When hexagonal Ba2Sr2Co3F14 (P-62m, No. 189) is calculated with PBE+U, the formation enthalpy is -3.4 eV per atom.
When monoclinic La2YLuO6 (P21/c, No. 14) (+1% biaxial strain in the (001) plane) is calculated with GGA-PBE, the E_strain is 2.140 meV atom⁻¹ and the average in-plane stress (tensile positive) is 2.374 GPa.
When trigonal ZrMoSe3Te (P3m1, No. 156) is calculated with rev-vdW-DF2, the mean atomic volume is 24 Å³ per atom.
When W (Im-3m) is calculated with r2SCAN meta-GGA, the electronic density of states near the Fermi level (within about 0.2 eV) is 0.396 states/eV per atom, the average Fermi velocity is 8.708 10⁵ m/s, the G_VRH is 159.6 GPa, the E_VRH is 412.5 GPa, the C11 is 572.3 GPa and the C12 is 210.0 GPa. When W (Im-3m) is measured, the shear modulus is 150 GPa (soft), the Young's modulus is 411 GPa (bcc), the C11 is 517 GPa (bcc, single crystal) and the C12 is 204.5 GPa (single crystal, 300 K, adiabatic).
When cubic PbGe (F-43m, No. 216) is calculated with DFT-LDA, the mean atomic volume is 30 Å³ per atom.
We ran GGA-PBEsol on FeRhPtAl (Pmmm) (at 4.5 GPa) and found that its unit-cell edge length a is 3.361 Å, its unit-cell edge length b is 3.969 Å, its lattice parameter c is 3.970 Å, its density is 11.94 g/cm^3, its mean nearest-neighbour distance is 2.601 Å and its minimum distance from Rh to its nearest neighbors is 2.601 Å.
When trigonal Pb2CdI6 (P3m1, No. 156) is calculated with DFT-LDA, the hole eff. mass (directional harmonic avg.) is 0.783 m₀.
When rhombohedral GaAlO3 (R3c, No. 161) (-1.5% biaxial strain in the (10-10) plane) is calculated with PET-OMAD-S (machine-learned potential), the E_strain is 5.402 meV atom⁻¹ and the average in-plane stress (tensile positive) is -6.492 GPa.
We ran PET-OMat-S (machine-learned potential) on Al3N2P (P3m1) and found that its mean atomic volume is 13 Å³ per atom.
When ZnSiN2 (P-6m2) is calculated with DFT-LDA, the formation enthalpy is 0.0 eV per atom.
When rhombohedral MgZn7O8 (R3m, No. 160) is calculated with GGA-PBE, the mean atomic volume is 12 Å³ per atom.
When L12 ZrAl3 (Pm-3m, No. 221) is calculated with GGA-PBEsol, the bulk modulus is 110 GPa.
We ran HSE06@PBE on rhombohedral CdZn2S3 (R3, No. 146) (+2% biaxial strain in the (0001) plane) and found that its theoretical bandgap energy is 2.6 eV.
We ran AM05 on PdAl (Pnma) and found that its electronic density of states near the Fermi level (within about 0.2 eV) is 0.267 states/eV per atom.
When NbMo (Pm-3m) (on the lattice of TaNb) is calculated with GGA-PBEsol, the electronic density of states near the Fermi level (within about 0.2 eV) is 0.679 states/eV per atom and the average Fermi velocity is 7.309 10⁵ m/s.
When Li6NBr3 (I4/m) (-1.5% uniaxial strain along [100]) is calculated with GGA-PBE, the mean atomic volume is 18 Å³ per atom. As measured, unstrained Li6NBr3 (Fm-3m) has a volume of 17.59 Å³/atom (diffraction).
When trigonal In3AlGa2P6 (P31m, No. 157) (-1% biaxial strain in the (0001) plane) is calculated with GGA-PBEsol (remark: doubtful), the relative permittivity ε_r (electronic contribution, averaged over directions) is 10.18 and the n_∞ (orientational average) is 3.190.
When monoclinic Bi3SbSe3Te3 (Cm, No. 8) (+1% biaxial strain in the (001) plane) is calculated with GGA-PBEsol, the E_strain is 0.922 meV atom⁻¹ and the average in-plane stress (tensile positive) is 0.528 GPa.
When hexagonal NbW2C3 (P63/mmc, No. 194) is calculated with r2SCAN meta-GGA (remark: doubtful: the cells may differ in a second way, such as a distortion that only some of them made, so their differences needn't come from the stated change), the configurational energy relative to the ordered P3m1 structure containing 17% unlike pairs is -423.0 meV atom⁻¹.
When tetragonal NbSF2 (P4/mmm, No. 123) (-3% biaxial strain in the (001) plane) is calculated with SevenNet-l3i5 (machine-learned potential), the mean atomic volume is 19 Å³ per atom.
When In2Ga2AlP5 (R3m) is calculated with MACE-MPA-0 (machine-learned potential), the bulk modulus is 76 GPa.
We ran GGA-PBE on rhombohedral Sb2RuFeO6 (R3, No. 146) and found that its electronic density of states near the Fermi level (within about 0.2 eV) is 0.710 states/eV per atom and its maximum site-projected spin moment is 3.658 Bohr magnetons.
We ran GGA-PBEsol on tetragonal Cu2CaSnSe4 (I-42m, No. 121) and found that its density is 4.944 g/cm^3, its mean nearest-neighbour distance is 2.492 Å, its unit-cell edge length a is 6.082 Å, its lattice parameter c is 10.93 Å and its mean distance d_avg of the 4 nearest atoms from the Ca site is 2.823 Å.
When tetragonal CuAl3 (P4/mmm, No. 123) is calculated with EAM (force field) (remark: without LO-TO splitting), the highest-frequency Γ mode without LO–TO splitting is 289 cm-1.